1. MgCu2-type ScNi2: r²SCAN ΔHf -0.49 eV atom⁻¹; vs measured: formation enthalpy -129 kJ/mol, or -0.446 eV per atom (give or take 0.024, by direct synthesis calorimetry)